| Formula | Symmetry | Case | experiment | Method | Remark | Result |
|---|---|---|---|---|---|---|
| WRuCoNi | Pmmm, No. 47 | +3% biaxial strain parallel to (001) | - | HSE06 | - | theoretical bandgap energy 0.00 eV |
| Mg<sub>2</sub>YNbO<sub>6</sub> | R3, No. 146 | - | - | r²SCAN50 | - | theoretical smallest direct gap 8.899 eV |
| CaTa<sub>2</sub>O<sub>6</sub> | C2/m, No. 12 | - | CaTa2O6 (phase not stated): band gap 4.0 eV | HSE06 | - | theoretical bandgap energy 5.82 eV |
| InB<sub>3</sub>P<sub>4</sub> | Cm, No. 8 | - | - | OFR2 | - | N(E) within ~0.2 eV of E<sub>F</sub> 0.043 states/eV per atom |
| B1 TaC | - | +1.5% shear deformation between [001] and [110] | - | HSE12s | - | theoretical bandgap energy 0.00 eV |
| CsCuSe | Cmcm, No. 63 | ε_[100] = +2.4%, uniaxial | - | LDA | - | average volume per atom 34.0 Å³ per atom |
| Cs<sub>2</sub>TeBr<sub>4</sub>I<sub>2</sub> | I4/mmm, No. 139 | - | - | HSE06 | - | average volume per atom 42.3 Å³ per atom |
| Zr<sub>2</sub>Co<sub>2</sub>Ag | Immm, No. 71 | - | - | optB88-vdW+SOC | - | N(E) within ~0.2 eV of E<sub>F</sub> 0.864 states/eV per atom; largest on-site spin moment 0.378 Bohr magnetons; maximum absolute m<sub>orb</sub> over all atomic sites 0.032 Bohr magnetons |
| half-Heusler ZrIrSb | - | - | - | PET-OMAD-S (machine-learned potential) | - | average volume per atom 20.8 Å³ per atom |
| SnSi<sub>4</sub>C | Imm2, No. 44 | pressurized to 8 GPa | - | HISS | - | average volume per atom 17.1 Å³ per atom |
| SrPtSn<sub>2</sub>Si | I4mm, No. 107 | in the BaPtSn<sub>2</sub>Si lattice | - | HSE06 | - | theoretical bandgap energy 0.00 eV |
| NbNi<sub>2</sub> | Cmcm, No. 63 | +0.8% biaxial strain parallel to (001) | - | HSE06 | - | N(E) within ~0.2 eV of E<sub>F</sub> 0.350 states/eV per atom |
| Rh<sub>2</sub>Cu | I4/mmm, No. 139 | in the Au<sub>2</sub>Cu lattice | - | HISS | - | theoretical bandgap energy 0.00 eV |
| ordered In<sub>0.5</sub>Ga<sub>0.5</sub>N | Pmn2<sub>1</sub>, No. 31 | - | - | PBEsol | - | frequency of the lowest Γ-point optical mode (negative values denote imaginary frequencies) 94.79 cm⁻¹; lattice thermal conductivity at room temperature, averaged over x, y and z 65.67 W m-1 K-1; isotopically pure lattice thermal conductivity κ<sub>pure</sub> at room temperature, averaged over x, y and z 69.73 W m-1 K-1 |
| Ba<sub>2</sub>SnPbO<sub>6</sub> | R3, No. 146 | - | - | HSE06 | doubtful: it includes the strain energy of another functional's geometry | BaSnO<sub>3</sub>–BaPbO<sub>3</sub> mixing energy (R-3 endmembers as reference) 1.684 meV per atom |
| Zr<sub>2</sub>N<sub>2</sub>S | I4/mmm, No. 139 | - | Zr2N2S (P-3m1): volume 14.43 Å³/atom (diffraction) | PET-OMAD-S (machine-learned potential) | - | average volume per atom 20.1 Å³ per atom |